compound; space group; case; functional; remark; result; experimental value
monoclinic Y5La3Ge3Se5; #8; -; PBEsol; -; calculated E_g 0.00 eV; -
rhombohedral Sc4PdNi3 intermetallic; #166; (10-10) facet, 5.2 Å thick; r2SCAN+rVV10; doubtful: it includes the strain energy of another functional's geometry; E_surf 1.73 J m⁻²; -
monoclinic SbSe; #12; freestanding sheet, 1 monolayer; r2SCAN+D3(BJ); -; calculated E_g 0.00 eV; -
tetragonal Pt4Cu5 intermetallic; #139; -; PET-OMat-S (machine-learned potential); -; atomic volume 13.6 Å^3/atom; -
Li2TiTeO6; R3; -; HSE06; -; "calculated width of the largest electronic gap close to E_F 4.034 eV; calculated highest occupied to lowest unoccupied eigenvalue gap 4.034 eV"; Li2TiTeO6 (Pnn2): band gap = 3.67 eV
hexagonal zirconium titanium gallium antimonide Zr3Ti3GaSb2; #189; Bi_Sb, sublattice concentration 1/6; HSE06; -; substitutional energy 1.02 eV; -
tetragonal yttrium niobium silicide YNbSi; #129; (100) facet, 11.9 Å thick; HSE06; -; E_vac − E_F 3.76 eV; -
orthorhombic ScIrAl2 intermetallic; #63; -; PBEsol; -; lowest optical phonon frequency at Γ (imaginary shown as negative) 97.44 cm^-1; -
hexagonal TiHfAsP; #187; Zr_Hf, sublattice concentration 1/8; r2SCAN; -; "a-axis length 3.642 Å; c-axis length 12.20 Å; mean distance between the dopant and its 6 nearest neighbours 2.662 Å; volume change per atom 0.281 %"; -
cubic PtIn2 intermetallic; #225; Pb_In, sublattice concentration 1/16; r2SCAN+SOC; -; substitutional energy 0.75 eV; -
cubic MoAl intermetallic; #227; (110) facet, 6.5 Å thick; r2SCAN+D3(BJ)-ATM; -; calculated E_g 0.00 eV; -
monoclinic Pt2SnS2Se4; #12; neutral Pt_Se (next to 3 Pt), vs. pure elements, 27 atoms/cell; HSE06; doubtful: it includes the strain energy of another functional's geometry; ΔE_f 1.43 eV; -
trigonal ordered ZnSe0.25Te0.75; #156; neutral Zn_i, vs. pure elements, 32 atoms/cell; PET-OMat-S+D3(BJ) (machine-learned potential); -; ΔE_f 1.84 eV; -
TiCoSi; P21/m; (010) surface, 3.6 Å film; PBEsol; -; calculated E_g 0.00 eV; -
tetragonal SrAu2Zn2 intermetallic; #139; -; SevenNet-0 (machine-learned potential); -; atomic volume 21.9 Å^3/atom; -
hexagonal yttrium selenide fluoride; #194; -; r2SCAN; -; atomic volume 21.4 Å^3/atom; YSeF (Pnma): volume = 21.28 Å³/atom (diffraction)
tetragonal aluminium; #139; Mg_Al, sublattice concentration 1/36; rev-vdW-DF2; doubtful: it includes the strain energy of another functional's geometry; substitutional energy 0.16 eV; -
monoclinic Sn3TaS4Se4; #6; -; r2SCAN; -; calculated E_g 0.00 eV; -
tetragonal Ge3C2; #119; neutral V_C (site 1 of 2), Ge-rich environment, 50 atoms per supercell; r2SCAN+SOC; doubtful: it includes the strain energy of another functional's geometry; ΔE_f 3.17 eV; -
TaMo6; R-3; (11-20) surface, 17.6 Å film; r2SCAN; -; density of states within about 0.2 eV of the Fermi energy 0.680 states/eV per atom; -
Mn4FePtNi4; P4/m; (110) surface, 9.4 Å film; PET-OMat-S (machine-learned potential); -; E_surf 1.94 J m⁻²; -
alpha-cristobalite germanium(IV) oxide; -; Co_Ge, sublattice concentration 1/8; r2SCAN; -; substitutional energy 3.40 eV; -
orthorhombic MoSSe; #58; -; LDA; doubtful: it includes the strain energy of another functional's geometry; formation energy per atom -0.91 eV per atom; -
hexagonal Y3Rh2NiIn3 intermetallic; #189; (10-10) facet, 12.8 Å thick; LDA; -; E_vac − E_F 3.14 eV; -